Compound; Symmetry; experiment; Method; Result
BaMgBiF; P4/nmm; band gap 0.9 eV (LaOAgS-type (1111) tetragonal, powder, diffuse reflectance); r2SCAN+rVV10; "calculated min. direct gap 1.35 eV; calculated fundamental gap including spin–orbit effects 0.79 eV"
Ag3SiP7; P21/m; -; r2SCAN; calculated min. direct gap 0.65 eV
MnIn2Se2S2; R3m; -; HSE06; calculated min. direct gap 0.06 eV
zinc metasilicate ilmenite; -; -; GW (G₀W₀@r2SCAN); "calculated min. direct gap 7.11 eV; QP weight at the VBM 0.81; spectral weight of the quasiparticle peak at the CBM 0.85; calculated fundamental gap including spin–orbit effects 6.90 eV; calculated direct band gap with SOC 7.11 eV"
SrFePuN3; P2_1/m, no. 11; -; HSE06; calculated min. direct gap 2.05 eV
GePTe; Pnna; -; r2SCAN+rVV10; "calculated min. direct gap 1.24 eV; calculated fundamental gap including spin–orbit effects 1.15 eV"
TlCoUSe3; Cmcm, no. 63; -; HSE06; calculated min. direct gap 1.71 eV
CaGeSe2; P2_1/m, no. 11; -; r2SCAN+rVV10; calculated min. direct gap 1.00 eV
Fr2AgSbCl6; Fm-3m; -; HSE06; "calculated min. direct gap 3.27 eV; calculated fundamental gap including spin–orbit effects 2.13 eV; calculated direct band gap with SOC 3.19 eV"
Sr4SnO6; R-3c, no. 167; -; HSE06; "calculated min. direct gap 4.72 eV; calculated fundamental gap including spin–orbit effects 4.69 eV; calculated direct band gap with SOC 4.72 eV"
C7H11Cl4N2Sb; C2/c, no. 15; -; HSE06; "calculated min. direct gap 4.13 eV; calculated fundamental gap including spin–orbit effects 4.05 eV; calculated direct band gap with SOC 4.05 eV"
Cs2SrMgAs2; P-4m2, no. 115; -; HSE06; "calculated min. direct gap 1.88 eV; calculated fundamental gap including spin–orbit effects 1.66 eV"